Simulation summary

| Formula | Space group | Case | Functional | Remark | Result | observed |
|---|---|---|---|---|---|---|
| ordered In₀.₆₂₅Ga₀.₃₇₅Te | C2 | - | GGA-PBEsol | - | a-axis lattice constant 11.60 Å; b lattice parameter 6.979 Å; c 11.70 Å; crystal density 6.326 g/cm³; mean distance to the closest neighbouring atom 2.812 Å; conventional unit cell angle β 90.30 ° | - |
| S6 Sn1 W1 Zr1 | P3m1 | - | r2SCAN+rVV10 | - | theoretical band gap 0.00 eV | - |
| Ga4PAsSb2 | I-4 | - | r²SCAN | - | directionally averaged hole effective mass (harmonic mean) 0.144 mₑ | - |
| Al2 As4 B1 Ga1 | Cm | - | HSE06@PBE | - | theoretical band gap 0.65 eV | - |
| magnesium selenate (MgSeO₄) | Cmcm | - | GGA-PBEsol | without LO-TO splitting | highest Γ-point phonon frequency 933 1/cm | - |
| B20 NiSi | P213 | -1% biaxial strain in the (001) plane | GGA-PBEsol | - | near-Fermi-level density of states (DOS, window half-width ≈ 0.2 eV) 0.347 states/eV per atom | - |
| Ge1 Nb1 Si5 W2 | I4mm | - | PET-MAD-S 1.6 (machine-learned potential) | without LO-TO splitting | highest Γ-point phonon frequency 430 1/cm | - |
| Si2GeC | Cm | at 16 GPa | PBE+D3 | - | near-Fermi-level density of states (DOS, window half-width ≈ 0.2 eV) 0.175 states/eV per atom | - |
| fluorite-type CoSi2 | Fm-3m | +0.8% biaxial strain in the (001) plane | GFN1-xTB (tight binding) | - | volume per atom 13.7 Å³ per atom | unstrained CoSi2 (Fm-3m): volume = 12.87 Å³/atom (diffraction) |
| Al3 O6 Sc1 | R3̄ | - | SevenNet-l3i5 (machine-learned potential) | - | C44 74.26 GPa; ν_VRH 0.249; longitudinal wave speed c_L in a polycrystal 9.313 km/s; speed of sound (shear waves, polycrystal) 5.387 km/s; Debye temperature from elastic constants 824.4 K | - |
| ordered W₀.₂Mo₀.₈C | Amm2 | under biaxial strain of +1.6% in the (001) plane, other dimensions fixed | MACE-MPA-0 (machine-learned potential) | - | strain energy per atom 15.32 meV/atom; mean in-plane stress (negative in compression) 14.52 GPa | - |
| ScYTa2O8 | C2 | - | GGA-PBEsol | without LO-TO splitting | highest Γ-point phonon frequency 804 1/cm | - |
| C1 Ga1 Ge1 V1 | R3m | - | PET-OMat-S (machine-learned potential) | - | heat of formation 0.45 eV atom⁻¹ | - |
| Co3 Mo1 Ru3 Ti1 | P4mm | - | WC | - | near-Fermi-level density of states (DOS, window half-width ≈ 0.2 eV) 1.165 states/eV per atom | - |
| Cr1 Mn1 O4 | Cmmm | ε_[100] = -1.5%, uniaxial | PET-OMat-S (machine-learned potential) | - | strain energy per atom 2.747 meV/atom; σ_uniaxial (tensile > 0) -6.057 GPa | - |
| Ag1 As4 Cu1 La2 | P4̄m2 | - | MACE-MPA-0 (machine-learned potential) | - | volume per atom 21.9 Å³ per atom | - |